GaN in P63/mmc, on the lattice of AlN by PBE -> mean electronic dielectric constant ε_∞ 5.948, directionally averaged long-wavelength refractive index 2.439, refractive index difference n_e − n_o 0.117; vs measured: unstrained GaN (P63mc): electronic permittivity = 5.35, refractive index = 2.33
PbFCl-type zirconium oxysulfide, -1.5% biaxial strain in the (001) plane by PBE (remark: doubtful) -> mean electronic dielectric constant ε_∞ 10.33, directionally averaged long-wavelength refractive index 3.214
Rb2PtC2 in P-3m1, on the lattice of K2PtC2 by PBE (remark: doubtful) -> mean electronic dielectric constant ε_∞ 6.789, directionally averaged long-wavelength refractive index 2.606
titanium nitride fluoride in F-43m by PBE -> mean electronic dielectric constant ε_∞ 10.44, directionally averaged long-wavelength refractive index 3.231, refractive index difference n_e − n_o 0.000
magnesium antimonate in P42/mnm, +1.5% biaxial strain in the (001) plane by PBE (remark: doubtful) -> mean electronic dielectric constant ε_∞ 4.372, directionally averaged long-wavelength refractive index 2.091; vs measured: unstrained MgSb2O6 (bystromite, P42/mnm): refractive index = 1.885 (at 589 nm)
lanthanum(III) oxide in P6/mmm, +2% biaxial strain in the (0001) plane by LDA -> mean electronic dielectric constant ε_∞ 3.679, directionally averaged long-wavelength refractive index 1.918; vs measured: unstrained La2O3 (P-3m1): electronic permittivity = 4 (from refractive index squared), refractive index = 2.03 (at 589 nm)
A-type Y2O3 in P-3m1 by LDA -> mean electronic dielectric constant ε_∞ 4.483; vs measured: Y2O3 (Ia-3): electronic permittivity = 3.7 (from n squared)
Mo1 O6 W1 in Cmm2, started as Cmm2 (form 1) by PBEsol (remark: doubtful) -> mean electronic dielectric constant ε_∞ 6.116, directionally averaged long-wavelength refractive index 2.473
C1 Cu2 N2 in I4/mmm, -1.5% biaxial strain in the (100) plane by PBEsol -> mean electronic dielectric constant ε_∞ 6.702, directionally averaged long-wavelength refractive index 2.589
B1 lithium chloride by PBEsol -> mean electronic dielectric constant ε_∞ 3.069, directionally averaged long-wavelength refractive index 1.752, refractive index difference n_e − n_o 0.000; vs measured: electronic permittivity = 2.79 (low temperature), refractive index = 1.662 (at 589.3 nm, immersion method)
In1 N3 Sc1 Y1 in P3m1, +1.5% biaxial strain in the (0001) plane by r2SCAN -> mean electronic dielectric constant ε_∞ 8.380
Al3As2Sb in Imm2, +2.4% uniaxial strain along [100], other dimensions held by PBEsol (remark: doubtful) -> mean electronic dielectric constant ε_∞ 10.82